Calculations on Tl3Y2PuS6 (C2/m) with r2SCAN+rVV10 yield a volume of 26.1 Å³/atom.

With r2SCAN+rVV10, we obtain for SrZn2Br6 (C2/c) a volume of 31.7 Å³/atom.

Calculations on MnRhAs6 (C2/m) with r2SCAN meta-GGA yield a volume of 19.4 Å³/atom.

With r2SCAN meta-GGA, we obtain for YNi4ZnSn2 (R-3m) a volume of 15.8 Å³/atom.

With r2SCAN+rVV10, we obtain for C18H14CuN8O8S2 (P-1) a volume of 10.1 Å³/atom.

With r2SCAN meta-GGA, we obtain for Rh3BiH (Pm-3m) a volume of 13.2 Å³/atom.

Calculations on BaCu4SbP2 (P4/mmm) with r2SCAN meta-GGA yield a volume of 19.0 Å³/atom.

Calculations on Ti4MnCo5 (P4/mmm) with r2SCAN meta-GGA yield a volume of 13.1 Å³/atom.

With r2SCAN+U, we obtain for FeRhSbO6 (P-31c) a volume of 10.9 Å³/atom.

With r2SCAN+rVV10, we obtain for Na2PbReCl8 (P2/m) a volume of 26.3 Å³/atom.

Calculations on Ba3Bi4 (Cmcm) with r2SCAN+rVV10 yield a volume of 39.3 Å³/atom.

Calculations on β-antimony tetroxide with r2SCAN meta-GGA yield a volume of 12.9 Å³/atom. In the lab, SbO2 (C2/c) shows a volume of 12.66 Å³/atom (diffraction).

With r2SCAN meta-GGA, we obtain for Sr2MgIr3Sb4 (P-4m2) a volume of 23.1 Å³/atom.

With r2SCAN+rVV10, we obtain for Ba2MgBi3 (Pnma) a volume of 36.6 Å³/atom.

Calculations on CrMn2SbN (P4/mmm) with r2SCAN meta-GGA yield a volume of 14.5 Å³/atom.

Calculations on VRh4Ga3 (P4/mmm) with r2SCAN meta-GGA yield a volume of 13.7 Å³/atom.

With r2SCAN+U+rVV10, we obtain for MnUCl6 (P-31c) a volume of 27.6 Å³/atom.

With r2SCAN+rVV10, we obtain for C15H6BrNO3 (P-1) a volume of 11.2 Å³/atom.

Calculations on TaNiRuZn (I-4m2) with r2SCAN meta-GGA yield a volume of 13.7 Å³/atom.

Calculations on beta-KBiP2Se6 with r2SCAN+rVV10 yield a volume of 27.0 Å³/atom. Experiment gives it a volume of 27.13 Å³/atom (diffraction).

With r2SCAN+U, we obtain for MgMnF4 (Cmmm) a volume of 12.0 Å³/atom.

Calculations on CdBe2Se3 (Fdd2) with r2SCAN meta-GGA yield a volume of 20.5 Å³/atom.

With r2SCAN+rVV10, we obtain for KCeFeSe3 (Cmcm) a volume of 28.0 Å³/atom.

With r2SCAN meta-GGA, we obtain for LiTl3Te2S6 (C2/m) a volume of 24.6 Å³/atom.